Computed values

1. Cd4Hg2S4TeSe (space group P1, no. 1), biaxially strained by +3% in the (001) plane: r²SCAN volume 28 Å³/atom
2. Ti4IrAg (space group P4/mmm, no. 123): PBEsol volume 16 Å³/atom
3. RuCuZn2 (space group P4/mmm, no. 123): r2SCAN+SOC volume 13 Å³/atom
4. V8Rh (space group I4/mmm, no. 139), uniaxial strain ε = +2.4% along [001]: HSEsol volume 13 Å³/atom
5. ScAlN2 (space group R-3m, no. 166): WC volume 10 Å³/atom
6. Li2TiF6 (lithium hexafluorotitanate) (space group Fm-3m, no. 225): vdW-DF2 volume 13 Å³/atom [experimental value: Li2TiF6 (P42/mnm): volume = 10.64 Å³/atom (diffraction)]
7. Ta2AsP (space group Pmc21): PET-OMAD-S (machine-learned potential) volume 17 Å³/atom
8. CoNiCuAl3 (space group Amm2, no. 38): MACE-MPA-0 (machine-learned potential) volume 13 Å³/atom
9. SnZnS2 (space group R3m, no. 160), biaxially strained by +1.5% in the (0001) plane: r2SCAN+rVV10 volume 25 Å³/atom
10. MgCaAuAg (space group F-43m, no. 216): PBEsol volume 21 Å³/atom
11. TiAu2Zn (space group Fm-3m, no. 225): r2SCAN-L volume 16 Å³/atom
12. As2SSe2 (space group R-3m, no. 166): r2SCAN+D3(BJ) volume 22 Å³/atom
13. MgZn2O3 (space group Immm, no. 71): optB86b-vdW volume 10 Å³/atom
14. CdZnIn4O8 (space group F-43m, no. 216): PET-OMAD-S (machine-learned potential) volume 13 Å³/atom
15. Y2RhNi (space group P4/mmm, no. 123): HSE06 volume 20 Å³/atom
16. Ba3In2O5Se (space group P4/mmm, no. 123): r²SCAN volume 19 Å³/atom
17. K2Cd2OSe2 (space group C2/m, no. 12): sX-LDA volume 24 Å³/atom
18. Sn7Ge3Pb2 (space group P3m1, no. 156): PET-MAD-S 1.6 (machine-learned potential) volume 33 Å³/atom
19. MgPtCuSn (space group F-43m, no. 216): PET-OMAD-S (machine-learned potential) volume 16 Å³/atom
20. chalcopyrite ZnGeSb2 (space group I-42d), +3% biaxial strain in the (001) plane: PBEsol volume 29 Å³/atom
21. Sr2CdP2 (space group P3m1, no. 156): PBEsol volume 28 Å³/atom
22. NaGaAs (space group C2/m, no. 12), biaxially strained by -2% in the (001) plane: PET-OMat-S (machine-learned potential) volume 24 Å³/atom
23. Cd4SSeTe2 (space group Pmm2, no. 25): rVV10 (remark: doubtful: two programs disagree under rVV10) volume 27 Å³/atom
24. YScIn2N4 (space group Pmm2, no. 25): PBEsol volume 13 Å³/atom